We ran HSE06 on TiSe in P6_3/mmc and found that its volume is 16.7 Å³ per atom. When TiSe (P63/mmc) is measured, the volume is 17.06 Å³/atom (diffraction).
We ran PET-OMat-S (machine-learned potential) on KNa3Cu2As2 in Pm and found that its volume is 23.2 Å³ per atom.
We ran PBEsol on K6Ag2IBr3 in C2 and found that its volume is 38.1 Å³ per atom.
We ran PET-MAD-S 1.6 (machine-learned potential) on Ir5Pt in Cmmm (biaxial ε_∥ = -1%, (001) plane) and found that its volume is 14.2 Å³ per atom.
When Li2ReCl6 in R-3 is calculated with HSE06+D3(BJ), the volume is 20.6 Å³ per atom.
We ran r2SCAN on Y2In3Ga3N8 in P3m1 and found that its volume is 14.6 Å³ per atom.
When TiRuW2N4 in Amm2 is calculated with r2SCAN, the volume is 10.1 Å³ per atom.
We ran LDA+U on LaPtSn2Si in I4mm and found that its volume is 22.0 Å³ per atom.
We ran SevenNet-0 (machine-learned potential) on LaAgSi2 in Cmcm and found that its volume is 20.6 Å³ per atom.
When TaPt4 in I4/m is calculated with r2SCAN, the volume is 15.6 Å³ per atom.
We ran LDA on InAl3P3Sb in P3m1 and found that its volume is 23.3 Å³ per atom.
We ran r2SCAN on Sb2Te3 in Fdd2 and found that its volume is 35.4 Å³ per atom. When Sb2Te3 (R-3m) is measured, the volume is 31.24 Å³/atom (diffraction).